Calculations on monoclinic Rb2CrMoCl6 (C2/c, monoclinic) with r²SCAN+U+rVV10 yield a ρ_calc of 3.22 g/cm3 and a decomposition energy (negative if stable) of 69 meV atom⁻¹.
Calculations on tetragonal EuCuAs (I41md, tetragonal) with r²SCAN yield a volume per atom of 21.0 A^3/atom.
With GGA-PBE, we obtain for cubic Cr6IrSi (Pm-3, cubic) a volume per atom of 12.1 A^3/atom.
Calculations on Li2Ag5F12 (Pnnn) with HSE yield a HSE06 band gap of 2.17 eV.
With r²SCAN+rVV10, we obtain for Cs2Mn3O4 (Ibam) a total magnetic moment per atom of 0.00 μB per atom.
Calculations on monoclinic Li4Co7O14 (C2/m, monoclinic) with r²SCAN+U yield a volume per atom of 9.0 A^3/atom.
Calculations on Gd3ScO6 (R-3) with GGA-PBE yield a volume per atom of 14.9 A^3/atom.
With r²SCAN+rVV10, we obtain for orthorhombic CrOF (Pca21, orthorhombic) a largest local moment of 2.29 μ_B, a net magnetization of 0.00 T and a ferromagnetic stabilization energy relative to the lowest competing magnetic order of -17 meV per magnetic atom.
With r²SCAN+U, we obtain for orthorhombic Mn5H2F8 (Pbcn, orthorhombic) a total magnetic moment per atom of 0.00 μB per atom.
Calculations on LiOH·2H2O (Fdd2) with r²SCAN+rVV10 yield a volume per atom of 7.4 A^3/atom.
With HSEsol, we obtain for orthorhombic Ba3SiTeS4 (Pnma, orthorhombic) a volume per atom of 29.3 A^3/atom.
With r²SCAN, we obtain for triclinic Li8Sb2O8(O2) (P-1, triclinic) a decomposition energy (negative if stable) of 43 meV atom⁻¹.
Calculations on hexagonal NaLa3SnS7 (P63, hexagonal) with r²SCANh yield a ΔEf of -1.94 eV per atom.
Calculations on KSn2As2 (P63/mmc) with r²SCAN yield a bulk modulus K of 36 GPa.
Calculations on triclinic CsSnAsSe4 (P-1, triclinic) with r²SCAN+rVV10 yield a ΔEf of -0.54 eV per atom.
With GGA-PBE, we obtain for hexagonal CePt4B (P6/mmm, hexagonal) a volume per atom of 16.7 A^3/atom.
Calculations on monoclinic TlHgSbTe3 (Cc, monoclinic) with r²SCAN+rVV10 yield a calculated E_gap of 0.57 eV.
With r²SCAN+U, we obtain for triclinic ScAlCrTiO6 (P1, triclinic) a largest local moment of 2.44 μ_B, a net magnetization of 0.00 T and a ferromagnetic stabilization energy relative to the lowest competing magnetic order of -11.8 meV per magnetic atom.
Calculations on monoclinic V4O4(OH) (Cm, monoclinic) with r²SCAN+U yield a ΔEf of -2.05 eV per atom.
Calculations on NaAgS (F-43m) with r²SCAN+rVV10 yield a total magnetic moment per atom of 0.00 μB per atom.
Calculations on rhombohedral LiAlO2 (R-3m, rhombohedral) with r²SCAN yield a ΔEf of -2.93 eV per atom. In experiments on LiAlO2 (P41212), the formation enthalpy is -1190 kJ/mol (298 K, Kubaschewski's thermochemical tables).
Calculations on trigonal NaMn2AsTe (P3m1, trigonal) with r²SCAN+rVV10 yield a largest local moment of 4.18 μ_B, a net magnetization of 0.00 T and a ferromagnetic stabilization energy relative to the lowest competing magnetic order of -269 meV per magnetic atom.
Calculations on hexagonal NiCN2 (P63/mmc, hexagonal) with r²SCAN+rVV10 yield a ΔEf of 0.00 eV per atom.
With r²SCAN+rVV10, we obtain for rhombohedral RbLuO2 (R-3m, rhombohedral) a ΔEf of -3.01 eV per atom.